DFT results

| Crystal | Space group | System | Method | Result | observed |
|---|---|---|---|---|---|
| rhombohedral AGS | R3m, No. 160 | - | DFT-HSE06 | mean atomic volume 19.1 Å3/atom | AgGaS2 (I-42d): volume 21.15 Å³/atom (diffraction) |
| rhombohedral intermetallic CaCu4In2Sn | R-3m, No. 166 | - | SOGGA | density of states within about 0.2 eV of the Fermi energy 0.391 states/eV per atom | - |
| triclinic CdBiAsO5 | P-1, No. 2 | (001) biaxial strain, ε = -1.5% | DFT-PBEsol | strain energy per atom 2.672 meV atom⁻¹; mean in-plane stress σ∥ (positive = tensile) -1.759 GPa | - |
| orthorhombic HfPbO4 (hafnium lead oxide) | Cmmm, No. 65 | - | DFT-HSE06 | bulk modulus K 193 GPa | - |